| Formula | Symmetry | Case | Method | Computed band gap E_g [eV] | measured |
|---|---|---|---|---|---|
| (001)-oriented Mg1 Ru6 V5 surface | Immm | 12.6 Å thick film | HSE12s | 0.0 | - |
| (100)-oriented ordered In0.2Ga0.8P0.4As0.6 surface | I-4m2 | 4.0 Å thick film | r²SCAN | 1.8 | - |
| Al1 Mg1 Ni1 Ru1 | F-43m | - | HSE06 | 0.0 | - |
| (11-20)-oriented Pd1 Sb1 Sr1 surface | P-6m2 | 6.8 Å thick film | r2SCAN+D3(BJ)-ATM+SOC | 0.0 | - |
| Al3 Ir1 Nb2 | - | film, in (10-10) orientation,, ~9 Å thick, indexed on the ordered crystal's axes, outermost Al replaced by Co | HSE06 | 0.0 | - |
| ordered InP0.6As0.4 | C2 | - | PBEsol | 0.2 | InP0.6As0.4 (alloy, F-43m): band gap 0.93 eV (film, 4 K, photoluminescence) |
| RbLiZnSe2 | I-4m2 | - | DD-r2SCANH | 3.7 | - |
| (11-20)-oriented Al4 As4 Cd1 Se1 surface | R3m | 4.0 Å thick film | N12-SX | 2.8 | - |
| (11-20)-oriented ordered Zr0.5Ti1.5CS surface | P3m1 | 4.8 Å thick film | HSE06 | 0.0 | - |
| Re1 S1 Se3 W1 | Pmn2_1 | 2D sheet, 2-layer-thick film | HSE03+SOC | 0.0 | - |
| Pd1 Zn5 | - | film, in (010) orientation,, t ≈ 12 Å, outermost Zn atoms replaced with In | OFR2 | 0.0 | - |
| (100)-oriented ditantalum silicide surface | Pnma | 13.4 Å thick film | LDA | 0.0 | bulk Ta2Si (I4/mcm): band gap 0 eV (metallic, no gap) |
| C14 Mg2Lu | - | - | HSE06 | 0.0 | - |
| NaH3Si2O6 | Fdd2 | - | r²SCAN | 5.8 | - |
| (010)-oriented ordered Ta0.5Nb0.5Au surface | Cmm2 | 4.2 Å thick film | MS-B86bl | 0.0 | - |
| C1 O1 Sc1 Y1 | C2/m | - | LDA | 0.3 | - |